DFT results

Crystal  Space group  Case  Theory  Remark  Result  experimental value
Mn$_2$RbCsF$_{10}$  Pmc2$_1$  -  PBE+U  -  volume 17.6 Å³/atom  -
TaVMoO8  Cm  -  r²SCAN+rVV10  -  mean electron mass 1.24 m_e  -
Al$_3$NP$_2$  P3m1  (0001) biaxial strain, ε = +3%  DFT (LDA)  -  volume 17.3 Å³/atom  -
WMo3  C2/m  -0.5% biaxial strain in the (010) plane  DFT (r2SCAN)  -  lattice constant a 9.440 Å; lattice constant b 4.482 Å; lattice constant c 6.289 Å; density 12.49 g/cm³; mean distance to the nearest neighbour 2.722 Å; shortest distance from Mo to its first shell of neighbours 2.722 Å  -
AgNa$_2$SbBr$_6$  Fm$\bar{3}$m  -  SevenNet-l3i5 (machine-learned potential)  -  volume 35.0 Å³/atom  -
LiAgF2  Cm  -2.4% uniaxial strain along [100], other dimensions held  DFT (PBEsol)  -  calculated smallest direct gap 1.105 eV  -
ZrMo5N6  C2/m  -  DFT (r2SCAN)  -  density of states within about 0.4 eV of the Fermi level 0.369 states/eV per atom  -
Ru$_2$SrBaO$_6$  Amm2  +3% shear, axes [001] and [010]  DFT (PBEsol)  -  density of states within about 0.2 eV of the Fermi level 0.599 states/eV per atom; energy relative to the unstrained cell 2.711 meV/atom; shear stress 2.289 GPa  -
cubic ZrBaO$_3$  -  (110) biaxial strain, ε$_∥$ = +2.4%, ε$_⊥$ = 0  rigid-ion Morse (force field)  -  lowest optical phonon at the zone centre (negative if imaginary) 116.7 cm⁻¹  -
Al$_4$GaPAs$_4$  R3m  (0001) biaxial strain, ε$_∥$ = +2%, ε$_⊥$ = 0  DFT (PBEsol)  -  calculated band gap 0.95 eV  -
B2 AlNi  Pm$\bar{3}$m  under uniaxial strain of +2% in the [111] direction  EAM (force field)  -  lowest optical phonon at the zone centre (negative if imaginary) 247.4 cm⁻¹  -
GaInSe$_2$  -  2D slab, biaxial in-plane strain ε = +4%  PBE+D3(BJ)  doubtful  electron affinity 4.88 eV  -
SbTaC$_2$  R3m  -  PBE+D3(BJ)  -  lattice constant a 3.390 Å; lattice constant c 21.84 Å; density 7.485 g/cm³; mean distance to the nearest neighbour 2.095 Å  -
TaScO$_4$  I$\bar{4}$m2  -  MACE-MPA-0 (machine-learned potential)  without LO-TO splitting  top optical phonon 643 cm-1  -
NiIrSi$_2$  P4mm  -  PET-OMat-S (machine-learned potential)  -  volume 12.9 Å³/atom  -
InCu$_2$Fe$_2$Mn  Cmc2$_1$  -  DFT (PBE)  -  energy of formation 0.23 eV/atom  -
TaAlO$_4$  Cmc2$_1$  (001) biaxial strain, ε = +2.25%  DFT (PBEsol)  -  calculated band gap 2.72 eV  -
La$_2$Cl$_3$I$_3$  Amm2  under uniaxial strain of +1.5% in the [100] direction  optB88-vdW  -  volume 32.9 Å³/atom  -
rhombohedral Al$_4$C$_3$  -  under uniaxial strain of +1.2% in the [1$\bar{1}$00] direction  revPBE+D3(BJ)  -  hole mass (harmonic mean over directions) 0.734 m_e  -
Bi$_2$O$_3$  Fd$\bar{3}$m  (111) biaxial strain, ε = +1%  r²SCAN+D3(BJ)  -  lattice constant a 11.23 Å; density 8.730 g/cm³; mean distance to the nearest neighbour 2.116 Å; shortest distance from O to its first shell of neighbours 2.115 Å; longest distance from O to its first shell of neighbours 2.117 Å; strain normal to the (111) plane -0.637 %  unstrained Bi2O3 (bismite, P21/c): density = 9.37 g/cm³
ScAlN2  P4/mmm  +4.5% shear strain between [100] and [001]  DFT (r2SCAN)  -  mean distance to the nearest neighbour 2.153 Å; shortest distance from Sc to its first shell of neighbours 2.153 Å; longest distance from Sc to its first shell of neighbours 2.160 Å  -
GaIn$_3$As$_4$  Pm  -  DFT (LDA)  -  calculated band gap 0.00 eV  GaIn3As4 (alloy, F-43m): band gap = 0.57 eV (13 K, photoluminescence)
InLiTl$_2$Cl$_6$  P$\bar{3}$m1  at p = 4 GPa  DFT (LDA)  -  calculated band gap 2.87 eV  -
tausonite (TiSrO$_3$)  -  under uniaxial strain of +0.8% in the [110] direction  PET-MAD-S 1.6 (machine-learned potential)  -  energy relative to the unstrained cell 0.662 meV/atom; uniaxial stress, positive in tension 2.216 GPa  -